First-principles data

formula	space group	case	functional	result	observed
HfZrSe4	P-3m1	Cl substituting for Se (site 4 of 4), 1 in 24	PET-OMat-S+D3(BJ) (machine-learned potential)	energy of substitution -0.78 eV	-
HfZrTi2O8	I-4	-	PBE	lattice parameter a 4.984 Å; cell length c 10.53 Å	-
monoclinic Pt5AgCu3Al3	P2/m, #10	-	SCAN	density of states within about 0.4 eV of the Fermi energy 0.211 states/eV per atom	-
InBP2	R3m	(11-20) surface, 5.4 Å film	PBEsol	electron affinity 4.10 eV	-
monoclinic Ti6GaAl5	C2/m, #12	Ga_Al^{×} (site 1 of 3), calculated in a cell of 36 atoms	PBEsol	density of states within about 0.4 eV of the Fermi energy 0.845 states/eV per atom	-
rhombohedral GaAl (10-10) surface	R-3m, #166	d_slab = 6.7 Å	PBEsol	average nearest-neighbor distance ⟨dNN⟩ 2.799 Å; film thickness t from the outermost nuclear positions 5.684 Å; minimum atomic pair distance r_min 2.774 Å	-
K4HgP2	R-3m	Ba substituting for K (10-fold site), 1 in 16	SevenNet-0 (machine-learned potential)	energy of substitution -1.04 eV	-
trigonal Se	-	-	PBE+D3(BJ)	lattice parameter a 4.060 Å; cell length c 5.135 Å	a = 4.364, c = 4.959 Å (trigonal (A8))
hexagonal K2Be2AsP	P-6m2, #187	v_Be^{×} (next to 3 P), 24-atom supercell, referenced to the pure elements	MACE-MPA-0 (machine-learned potential)	E_f 1.99 eV	-
zinc-blende SiGe	F-43m	(110) surface, 9.9 Å film, hydrogen-capped	r²SCAN	calculated minimum direct band gap 1.352 eV	-
ZrTiSi2	Pmc21	(010) surface, 15.4 Å film	SevenNet-l3i5 (machine-learned potential)	surface energy γ 2.04 J m⁻²	-
trigonal MgCdZn2S4	P3m1, #156	-	PET-MAD-S 1.6 (machine-learned potential)	elastic constant C44 19.11 GPa	-
orthorhombic PbSn3O8 (010) surface	Cmmm, #65	d_slab = 6.8 Å	PBEsol	electron affinity 6.99 eV	-
HfO2	-	film, in (001) orientation,, about 8 Å thick, with tungsten in place of the outermost hafnium	HSE06@PBE	electron affinity 2.98 eV	-
B1 CaSe (110) surface	-	d_slab = 4.2 Å	revTPSS	electron affinity 2.10 eV	CaSe (Fm-3m): electron affinity 2.32 eV (temperature dependence of conductivity and thermionic emission)
hexagonal Ni2AsBi	P-6m2, #187	-	PET-OMat-S (machine-learned potential)	E_f -0.08 eV per atom	-